DFT results

## W$_{3}$Re (Immm, no. 71), uniaxial [001] strain of +1.5%
DFT-PBEsol results
calculated band-gap energy: 0.00 eV
measured: unstrained W3Re (A15, Pm-3n): band gap 0 eV (a metal, no gap)

## Mo$_{3}$InTe$_{3}$ (P6$_{3}$/m, no. 176), ε$_{biax}$ = +3% in the (0001) plane
DFT-HSE06 results
calculated band-gap energy: 0.00 eV
measured: unstrained Mo3InTe3 (P63/m): band gap 0 eV (a metal, no gap)

## La$_{2}$Zr$_{2}$O$_{7}$ pyrochlore, uniaxial [001] strain of -0.8%
SCAN results
calculated band-gap energy: 4.37 eV

## Ti$_{2}$SiGe (C2/m, no. 12), ε$_{biax}$ = +1% in the (001) plane
DFT-PBEsol results
calculated band-gap energy: 0.00 eV

## SrSn$_{3}$O$_{4}$ (Cm, no. 8)
HSE06@PBE results
calculated band-gap energy: 1.41 eV

## Mg$_{5}$ZnO$_{6}$ (Cmmm, no. 65)
PBE+D4 results
calculated band-gap energy: 2.50 eV

## KScHf$_{2}$O$_{6}$ (Amm2, no. 38)
r2SCAN0 results
calculated band-gap energy: 6.27 eV

## Hf$_{2}$Si$_{2}$SO$_{7}$ (Cm, no. 8), +1.8% shear, axes [100] and [010]
DFT-r2SCAN results
calculated band-gap energy: 3.88 eV

## α-Al$_{2}$S$_{3}$, ε$_{biax}$ = +2% in the (0001) plane
DFT-r2SCAN results
calculated band-gap energy: 3.60 eV
measured: unstrained Al2S3 (P61): band gap 4.1 eV

## Pb$_{2}$HfZrO$_{6}$ (R3m, no. 160), at 6 GPa
DFT-PBE results
calculated band-gap energy: 2.98 eV

## GeSi$_{3}$O$_{8}$ (Pmm2, no. 25)
PBE0 results
calculated band-gap energy: 6.75 eV

## MnFe2Pt2Ni7 (Pmm2)
DFT-PBE results
calculated band-gap energy: 0.00 eV

## HfSnO$_{4}$ (P2$_{1}$/m, no. 11), (010) in-plane biaxial strain of +1%, no out-of-plane cell relaxation
vdW-DF-cx results
calculated band-gap energy: 2.55 eV

## Mn$_{4}$FeNiB$_{4}$ (C2/m, no. 12)
WC results
calculated band-gap energy: 0.00 eV

## Cs$_{6}$OBr$_{4}$ (R-3c, no. 167)
HSE06@PBE results
calculated band-gap energy: 3.16 eV

## W3MoSe5Te3 (P3m1)
PBE0@PBE results
remark: doubtful: the step to a band edge, which was taken from another method's bands, may not hold here
calculated band-gap energy: 1.48 eV

## NaNbO$_{3}$ (R3m, no. 160), ε$_{biax}$ = +1.6% in the (0001) plane
PBE0 results
calculated band-gap energy: 4.53 eV
measured: unstrained NaNbO3 (Pbcm): band gap 3.4 eV (photoconductivity)

## TiSiC$_{2}$ (R3m, no. 160), lattice fixed to that of HfSiC$_{2}$
TPSS results
calculated band-gap energy: 1.22 eV

## HgZnSe$_{2}$ (P3m1, no. 156), at 1 GPa
DFT-PBEsol results
calculated band-gap energy: 0.00 eV

## CaTiO$_{3}$ (R3m, no. 160)
GW (G₀W₀@PBE) results
calculated band-gap energy: 4.02 eV
measured: CaTiO3 (Pnma): band gap 3.51 eV (powder, 295 K, UV-vis)

## KYTi2O6 (P4/mmm), at 6 GPa
HSEsol results
calculated band-gap energy: 3.10 eV

## Ga$_{2}$TeSe (R3m, no. 160), ε$_{biax}$ = -1.2% in the (0001) plane
DFT (LDA) results
calculated band-gap energy: 0.42 eV
measured: GaTe0.5Se0.5 (alloy, monoclinic, C2/m): band gap 1.8 eV (nanostructure, photoluminescence)

## HCdSCl (P63mc)
HSE06@PBE results
calculated band-gap energy: 3.53 eV

## Al$_{7}$Te$_{10}$ (R32, no. 155)
HSE06@PBE results
calculated band-gap energy: 2.19 eV